DFT results

Formula, Symmetry, Theory, Remark, Result, measured
BaCaO2, P-6m2, MACE-MPA-0 (machine-learned potential), -, elastic stiffness c44 2.47 GPa, -
Be3MgS2Se2, "R3m, #160", PET-OMat-S (machine-learned potential), -, elastic stiffness c44 22.12 GPa, -
HgZn3S2Te2, "P3m1, #156", PET-OMAD-S (machine-learned potential), -, elastic stiffness c44 17.16 GPa, -
BiSb, "R3m, #160", PBE+D3(BJ), -, elastic stiffness c44 27.58 GPa, -
face-centered cubic Au, -, TPSS, -, elastic stiffness c44 41.17 GPa; ν (Hill average) 0.427; polycrystalline longitudinal sound velocity 3.375 km/s; transverse sound velocity v_t of the polycrystalline aggregate 1.205 km/s; Debye temperature (elastic) 157.1 K, "C44 = 42 GPa (cubic, single crystal, 296.5 K), Poisson's ratio = 0.42 (fcc, as drawn), longitudinal speed of sound = 3.25 km/s (polycrystal), transverse speed of sound = 1.19 km/s (polycrystal), Debye temperature = 165 K (compiled low-temperature limit)"
In2PSb, "P-4m2, #115", r2SCAN, -, elastic stiffness c44 33.23 GPa; ν (Hill average) 0.286; Vickers hardness (empirical model) 4.016 GPa; polycrystalline longitudinal sound velocity 4.113 km/s; transverse sound velocity v_t of the polycrystalline aggregate 2.251 km/s; Debye temperature (elastic) 239.8 K, -
TeMoO6, "P4/mmm, #123", PET-MAD-S 1.6 (machine-learned potential), -, elastic stiffness c44 72.81 GPa, -
chalcopyrite ZnSnAs2, -, WC, doubtful, elastic stiffness c44 40.54 GPa; ν (Hill average) 0.305; polycrystalline longitudinal sound velocity 4.388 km/s; transverse sound velocity v_t of the polycrystalline aggregate 2.323 km/s; Debye temperature (elastic) 263.0 K, "transverse speed of sound = 2.49 km/s, Debye temperature = 270 K (from elastic constants)"